rVV10 run on C18H22Al2O4Se2 [P-1], at 3 GPa finished: mean atomic volume = 9.2 Å3/atom [experiment: C18H22Al2O4Se2 (P-1) at ambient pressure: volume = 11.39 Å³/atom (163 K, diffraction)]
r2SCAN run on Cs2Sr2AsSb [P4mm] finished: formation energy per atom = -1.00 eV atom⁻¹
MS-PBEl run on Ti6C3S2 [C2/m] finished: density of states within about 0.4 eV of the Fermi energy = 0.488 states/eV per atom
HSE06+D3 run on orthorhombic C1 Cl1 N1 [Pmmn], at 1.5 GPa (remark: without LO-TO splitting) finished: highest Γ-point phonon frequency = 2358 cm^-1 [experiment: C1 Cl1 N1 (Pmmn) at ambient pressure: highest zone-centre phonon = 2210 cm⁻¹ (polycrystal, 78 K, Raman)]